Within PBEsol, Nb₃MoN₄ (Pmm2, no. 25) (ε_[010] = +1.5%, uniaxial) is found to have a density of states within about 0.2 eV of the Fermi level of 0.286 states/eV per atom, an energy relative to the unstrained cell of 5.060 meV/atom and a uniaxial stress, positive in tension of 10.41 GPa.
Within GW (G₀W₀@PBE), anatase TiO2 (I41/amd) (started as C2/c) is found to have a calculated band gap of 3.58 eV. In the lab, it shows a band gap of 3.2 eV (anatase).
Within SCAN, TlGaSb₂ (P4/mmm, no. 123) (in the unit cell of TlGaBi₂) (remark: doubtful: the k-mesh, or the interpolation on it, may be too coarse) is found to have a density of states within about 0.2 eV of the Fermi level of 0.427 states/eV per atom and a mean Fermi velocity of 6.858 10⁵ m/s.
β-LiPb was studied in PBEsol, where its elastic constant C44 equals 17.43 GPa, its Poisson's ratio (Hill average) equals 0.340, its longitudinal speed of sound in a polycrystal equals 2.566 km/s, its transverse speed of sound in a polycrystal equals 1.264 km/s and its elastic Debye temperature equals 151.8 K.
ordered Cd₀.₅Zn₀.₅O (P4/mmm, no. 123) was studied in PBE+U+D3(BJ), where its calculated band gap equals 0.00 eV.
CuGa₂Al₃O₈ (P1, no. 1) (in the unit cell of CuIn₂Al₃O₈) was studied in PBE, where its calculated band gap equals 0.48 eV.
Within optB86b-vdW, a sheet of tin monosulfide (SnS) is found to have an electron affinity of 3.31 eV.
Within HSE06@PBE, Föppl-structure lithium peroxide (uniaxial [112̄0] strain of +1%, laterally clamped) is found to have a calculated band gap of 4.43 eV. Experiment gives unstrained LiO (P63/mmc) an optical gap of 3.0 eV (powder, 295 K, UV/Vis diffuse reflectance).
carbon dioxide (CO₂) (C2/c, no. 15) was studied in r2SCAN, where its volume equals 6.9 Å³/atom. Measurements on CO2 (Pa-3) find a volume of 14.82 Å³/atom (150 K, diffraction).
Cu₃Fe₂Ni₅ (P4/mmm, no. 123) was studied in PBE, where its net moment equals 0.80 μB/atom.
Ti₆GaPb (Pm3̄, no. 200) was studied in PBE, where its density of states within about 0.2 eV of the Fermi level equals 1.425 states/eV per atom, its spin polarisation near the Fermi level equals 8.66 % and its largest spin moment on one atom equals 0.053 μB.
Within LAK, InGaAlSb3 (P3m1) (remark: doubtful: the gap is so narrow that the bands may be crossed or inverted) is found to have a calculated band gap of 0.12 eV.
Within r²SCAN+SOC, Mo₃CrN₄ (P6̄m2, no. 187) is found to have a density of states within about 0.2 eV of the Fermi level of 0.502 states/eV per atom.
Within PBE, delta′-niobium nitride (P6₃/mmc, no. 194) (-0.8% (0001) biaxial strain) is found to have a lowest optical phonon at the zone centre (negative if imaginary) of 175.7 cm⁻¹.
Within PBEsol, CsCl-type ScAg is found to have a volume of 19.4 Å³/atom. As measured, it has a volume of 19.86 Å³/atom (diffraction).
VWN₂ (Pmm2, no. 25) (ε_[001] = -2.4%, uniaxial) was studied in r2SCAN, where its calculated band gap equals 0.00 eV.
Within vdW-DF-C09, BaSnP2O8 (C2/m) (-3% uniaxial strain along [010]) is found to have a volume of 13.6 Å³/atom. As measured, unstrained BaSnP2O8 (C2/m) has a volume of 14.13 Å³/atom (293 K, diffraction).
Ba₃HfTi₂O₉ (Amm2, no. 38) was studied in PBE, where its volume equals 13.7 Å³/atom.
TaW₅N₆ (Pm, no. 6) (-0.8% (001) biaxial strain) was studied in r2SCAN, where its longest distance from W to its first shell of neighbours equals 2.247 Å and its strain normal to the (001) plane equals 0.773 %.
Within MACE-MPA-0 (machine-learned potential), VFeN₂ (P4̄m2, no. 115) is found to have a lowest optical phonon at the zone centre (negative if imaginary) of -44.77 cm⁻¹.
EuGe2-type CaSi2 (P-3m1) (-2.25% biaxial strain in the (11-20) plane) was studied in LDA, where its volume equals 19.7 Å³/atom. When unstrained CaSi2 (P-3m1) is measured, the volume is 22.25 Å³/atom (diffraction).
21R-silicon carbide was studied in HSE06, where its calculated smallest direct gap equals 3.958 eV. As measured, SiC (cubic, F-43m) has a smallest direct gap of 6.0 eV (300 K).
Within PBE, BaSrZr₂O₆ (P4/mmm, no. 123) (remark: doubtful) is found to have a hole mass (harmonic mean over directions) of 1.228 m_e.
Within rev-vdW-DF2, GeBi₃SbTe₇ (P3m1, no. 156) (+1.5% (0001) biaxial strain) is found to have a volume of 33.3 Å³/atom.